First-principles data

| Crystal | Symmetry | Case | measured | Method | Remark | Result |
|---|---|---|---|---|---|---|
| HfTeSe | C2/m | P = 6 GPa | - | rVV10 | without LO-TO splitting | highest zone-center phonon 211 cm⁻¹ |
| TiTaW4 | Cmmm | - | - | DFT (PBEsol) | - | lowest optical phonon at the zone centre (negative if imaginary) 143.8 cm⁻¹ |
| PbSi4O9 | C2 | - | - | DFT (PBEsol) | - | static dielectric constant 13 |
| YRu2P2 | I4/mmm | +1.12% shear strain between [100] and [001] | - | PBEsol+DMFT | - | largest lasting moment of a d shell in the paramagnet 0.062 μB; largest instantaneous moment of a d shell 1.441 μB; mass enhancement of the quasiparticles 1.072 |
| LaCO3F | P-62m | shear strain of +2.4% between the [0001] and [11-20] directions | - | OFR2 | - | energy relative to the unstrained cell 0.826 meV/atom; shear stress 0.905 GPa |
| IrN2 | P21/c | -1.5% uniaxial strain along [100] | - | HSE06 hybrid DFT | - | lattice constant a 4.729 Å; lattice constant b 4.881 Å; lattice constant c 4.846 Å; density 13.71 g/cm³; mean distance to the nearest neighbour 1.611 Å; shortest distance from N to its first shell of neighbours 1.412 Å |
| PdSi | P213 | - | PdSi (Pnma): volume 14.65 Å³/atom (diffraction) | DFT (PBEsol) | - | volume 14 Å³ per atom |
| TaCo2Si3 | P-4m2 | - | - | optB86b-vdW | - | lowest optical phonon at the zone centre (negative if imaginary) 170.9 cm⁻¹ |
| Al6PAs5 | C222 | - | - | GFN1-xTB (tight binding) | - | volume 22 Å³ per atom |
| Sc2MgC | R-3m | - | - | HSE06 hybrid DFT | - | elastic Debye temperature 494.9 K |
| ZrOsSn | P-62m | - | - | DFT (PBEsol) | - | bulk modulus 165 GPa |
| SiGe2 | C222_1 | - | - | Tersoff (force field) | - | volume 20 Å³ per atom |
| chalcopyrite TlCuTe2 | - | under biaxial strain of -1.5% in the (001) plane | - | rMS-RPBEl | - | density of states within about 0.2 eV of the Fermi level 0.101 states/eV per atom |
| CoB | Pnma | (010) biaxial strain, ε∥ = +3%, ε⊥ = 0 | - | r2SCAN meta-GGA | without LO-TO splitting | highest zone-center phonon 717 cm⁻¹ |
| AlLaSi2 | P-3m1 | - | - | r2SCAN meta-GGA | - | density of states within about 0.2 eV of the Fermi level 0.290 states/eV per atom |
| Ga6AsSb5 | Pmm2 | - | - | PET-MAD-S 1.6 (machine-learned potential) | - | shear modulus (Hill average) 31.38 GPa; Young's modulus (Hill average) 78.11 GPa; Poisson's ratio (Hill average) 0.244; Vickers hardness (empirical estimate) 4.739 GPa; longitudinal speed of sound in a polycrystal 4.115 km/s; transverse speed of sound in a polycrystal 2.393 km/s |
| Cs2ScAlTe4 | C2 | +2% biaxial strain in the (001) plane | - | DFT (PBEsol) | - | calculated smallest direct gap 1.937 eV |
| GaPtTa | F-43m | -1% strain applied along the [110] axis | - | PBEsol on HSE06 bands + spin-orbit coupling | - | hole mobility at 300 K (mean over directions) 240.8 cm²/(V s); hole mobility at 300 K (along the stress) 224.3 cm²/(V s); hole mobility at 300 K (across the stress, on average) 249.0 cm²/(V s) |
| GaAu2Zr | I4/mmm | - | - | OFR2 | - | volume 18 Å³ per atom |
| AuPtZn2Ba | I4mm | - | - | DFT (PBEsol) | - | calculated band gap 0.0 eV |
| NaKRbP | P6_3mc | - | - | DFT-LDA | - | calculated band gap 0.3 eV |
| PdCo3Ni2 | P-6m2 | (11-20) biaxial strain, ε∥ = -1.5%, ε⊥ = 0 | - | optB88-vdW | - | magnetic moment 1.1 μB per atom |
| CrAg3Te4 | P-43m | - | - | DFT-LDA | without LO-TO splitting | highest zone-center phonon 235 cm⁻¹ |
| quaternary Heusler MnCoNiSn | F-43m | - | - | MS-PBEl | - | formation energy -0.3 eV per atom |